We ran PET-OMat-S (machine-learned potential) on antifluorite Mg2Si (uniaxial strain ∥ [111]: +1%) and found that its volume is 22 Å^3/atom. As measured, unstrained Mg2Si (Fm-3m) has a volume of 21.34 Å³/atom (diffraction).
When BaAu2O4 (#88) is calculated with r2SCAN+D3(BJ)-ATM, the volume is 15 Å^3/atom. Experiment gives BaAu2O4 (I41/a) a volume of 15.14 Å³/atom (diffraction).
When baddeleyite TiO2 (+3% (001) biaxial strain, out-of-plane dimension fixed) is calculated with PBEsol, the theoretical direct band gap is 2.372 eV. Experiment gives unstrained TiO2 (anatase, I41/amd) a smallest direct gap of 3.5 eV.
We ran HSE06 on Cs2PbF2Cl2 (#139) and found that its unit-cell edge length a is 4.926 Å, its c lattice constant is 17.68 Å, its ρ_calc is 4.503 g cm⁻³ and its ⟨dNN⟩ is 2.868 Å.
We ran LDA on Cu3AsSe4 (#215) and found that its E_form is -0.1 eV atom⁻¹. When Cu3AsSe4 (I-42m) is measured, the formation enthalpy is -150 kJ/mol (at 298 K, by electromotive force measurements).
When Ba4MnZn3Ge4 (#121) is calculated with r2SCAN (remark: without LO-TO splitting), the highest optical phonon frequency at Γ is 194 1/cm.
We ran AM05 on Pd3AgCu2 (P-3m1) (+3.6% shear strain between [11-20] and [0001]) and found that its density of states within about 0.2 eV of the Fermi energy is 0.495 states/eV per atom.
We ran r2SCAN on Ag2Zn (#139) and found that its density of states within about 0.2 eV of the Fermi energy is 0.272 states/eV per atom and its average Fermi velocity is 11.93 10⁵ m/s.